Calculated properties

[DFT-PBEsol] InGa3N4 (P3m1), Ge substituting for Ga (site 2 of 3), 8.33% Ge: lattice parameter along the a axis = 3.268 angstrom, lattice parameter c = 10.77 angstrom, average nearest-neighbor distance at the 4-coordinate dopant site = 1.927 angstrom, ΔV_atom/V_atom = 0.821 %
[DFT (r2SCAN)] α-AlF3 (R-3c), substitutional Si on the Al site (SiAl), 1-in-8 replacement: lattice parameter along the a axis = 4.895 angstrom, average nearest-neighbor distance at the 6-coordinate dopant site = 1.881 angstrom, ΔV_atom/V_atom = 1.569 %
[DFT-PBEsol] hexagonal K2Be2AsP (P-6m2), substitutional Te on the As site (TeAs), 1-in-4 replacement: lattice parameter along the a axis = 3.824 angstrom, lattice parameter c = 10.37 angstrom, average nearest-neighbor distance at the 3-coordinate dopant site = 2.368 angstrom, ΔV_atom/V_atom = 2.606 %
[DFT-PBEsol] hexagonal Co3Ga (P63/mmc), substitutional Al on the Ga site (AlGa), 1-in-6 replacement: lattice parameter along the a axis = 5.005 angstrom, lattice parameter c = 4.044 angstrom, average nearest-neighbor distance at the 12-coordinate dopant site = 2.496 angstrom, ΔV_atom/V_atom = -0.075 %
[DFT (r2SCAN)] chalcopyrite CuInS2 (I-42d), Sn substituting for In, 1 in 8: lattice parameter along the a axis = 5.537 angstrom, lattice parameter c = 11.17 angstrom, average nearest-neighbor distance at the 4-coordinate dopant site = 2.598 angstrom, ΔV_atom/V_atom = 0.903 %
[DFT-PBEsol] Mo2GaC MAX phase (P63/mmc), N substituting for C, 12.5% N: lattice parameter along the a axis = 3.026 angstrom, lattice parameter c = 13.09 angstrom, average nearest-neighbor distance at the 6-coordinate dopant site = 2.095 angstrom, ΔV_atom/V_atom = -0.155 %
[DFT (r2SCAN)] tetragonal Ti4Nb3Al9 (P4/mmm): lattice parameter along the a axis = 5.617 angstrom, lattice parameter c = 8.195 angstrom [measured: a = 5.607, c = 8.27 Å (X-ray diffraction)]
[DFT (r2SCAN)] orthorhombic ordered Si0.5Ge0.5 (Pmma): lattice parameter along the a axis = 3.920 angstrom, unit cell dimension b = 3.925 angstrom, lattice parameter c = 5.546 angstrom
[DFT-PBEsol] monoclinic In6PSb5 (Pm), substitutional Sn on the Sb site (SnSb) (site 4 of 5), 1-in-10 replacement: lattice parameter along the a axis = 7.905 angstrom, unit cell dimension b = 4.488 angstrom, lattice parameter c = 11.15 angstrom, average nearest-neighbor distance at the 4-coordinate dopant site = 2.796 angstrom, ΔV_atom/V_atom = -0.073 %
[DFT-PBE] trigonal TaMoN2 (P-3m1): lattice parameter along the a axis = 2.892 angstrom, lattice parameter c = 5.782 angstrom, mass density = 12.09 g cm⁻³, average distance from each atom to its closest neighbor = 2.205 angstrom, separation of the closest pair of atoms = 2.202 angstrom
[DFT (r2SCAN)] tetragonal HfVSi (P4/nmm): lattice parameter along the a axis = 3.644 angstrom, lattice parameter c = 7.145 angstrom [measured: a = 3.662, c = 7.135 Å (PbFCl type)]
[DFT-PBEsol] monoclinic ordered Sc0.5Al0.5N (C2/m), substitutional C on the N site (CN) (next to 3 Al and 3 Sc), 1-in-24 replacement: lattice parameter along the a axis = 10.06 angstrom, unit cell dimension b = 3.027 angstrom, lattice parameter c = 5.259 angstrom, average nearest-neighbor distance at the 6-coordinate dopant site = 2.148 angstrom, ΔV_atom/V_atom = 0.514 %
[DFT (LDA)] trigonal TiTaNbC3 (P3m1), substitutional Mo on the Ta site (MoTa), 1-in-4 replacement: lattice parameter along the a axis = 3.088 angstrom, lattice parameter c = 7.538 angstrom, average nearest-neighbor distance at the 6-coordinate dopant site = 2.182 angstrom, ΔV_atom/V_atom = -0.686 %
[DFT (r2SCAN)] hexagonal Co2Al5 (P63/mmc), substitutional Si on the Al site (SiAl) (next to 10 Al and 3 Co), 1-in-20 replacement: lattice parameter along the a axis = 7.579 angstrom, lattice parameter c = 7.509 angstrom, average nearest-neighbor distance at the 13-coordinate dopant site = 2.769 angstrom, ΔV_atom/V_atom = -0.430 %
[DFT-PBEsol] ZrSnS4, sheet: lattice parameter along the a axis = 3.629 angstrom, unit cell dimension b = 6.379 angstrom, average distance from each atom to its closest neighbor = 2.547 angstrom, out-of-plane distance between the outermost atoms = 2.931 angstrom, average distance between S and its 3 nearest neighbours = 2.569 angstrom
[DFT-PBE] orthorhombic Ru5Rh (Pmm2), substitutional Ag on the Rh site (AgRh), dopant: Ag, 12.5%: lattice parameter along the a axis = 2.725 angstrom, unit cell dimension b = 12.93 angstrom, lattice parameter c = 4.723 angstrom, average nearest-neighbor distance at the 12-coordinate dopant site = 2.743 angstrom, ΔV_atom/V_atom = 0.485 %
[DFT-PBE] cubic Li (Im-3m), substitutional Y (YLi), 1-in-54 replacement: lattice parameter along the a axis = 3.444 angstrom, average nearest-neighbor distance at the 8-coordinate dopant site = 3.193 angstrom, ΔV_atom/V_atom = 1.085 %
[DFT-PBE] monoclinic Pt5PdSi3 (C2): lattice parameter along the a axis = 12.75 angstrom, unit cell dimension b = 5.614 angstrom, lattice parameter c = 4.109 angstrom
[DFT-PBE] rhombohedral CdSnPSb (R3m), substitutional As on the P site (AsP), 1-in-7 replacement: lattice parameter along the a axis = 4.446 angstrom, lattice parameter c = 21.96 angstrom, average nearest-neighbor distance at the 4-coordinate dopant site = 2.664 angstrom, ΔV_atom/V_atom = 0.727 %
[DFT-PBEsol] rhombohedral ordered Sn0.3Si0.2Ge0.5 (R3m): lattice parameter along the a axis = 4.171 angstrom, lattice parameter c = 51.02 angstrom
[DFT-PBEsol] rhombohedral InAlAsBi (R3m), substitutional Se on the Bi site (SeBi), dopant: Se, 14.3%: lattice parameter along the a axis = 4.362 angstrom, lattice parameter c = 21.52 angstrom, average nearest-neighbor distance at the 4-coordinate dopant site = 2.650 angstrom, ΔV_atom/V_atom = -1.100 %
[DFT (r2SCAN)] rhombohedral Ta2NbN3 (R32), substitutional Hf on the Ta site (HfTa), 1-in-8 replacement: lattice parameter along the a axis = 5.114 angstrom, lattice parameter c = 8.649 angstrom, average nearest-neighbor distance at the 6-coordinate dopant site = 2.260 angstrom, ΔV_atom/V_atom = 0.753 %
[DFT (r2SCAN)] trigonal Zn2PBr (P3m1), substitutional Si on the P site (SiP), 1-in-9 replacement: lattice parameter along the a axis = 3.982 angstrom, lattice parameter c = 7.039 angstrom, average nearest-neighbor distance at the 4-coordinate dopant site = 2.329 angstrom, ΔV_atom/V_atom = 0.762 %
[rVV10] orthorhombic ordered SnS0.5Se0.5 (Pmn21): lattice parameter along the a axis = 4.156 angstrom, unit cell dimension b = 11.70 angstrom, lattice parameter c = 4.521 angstrom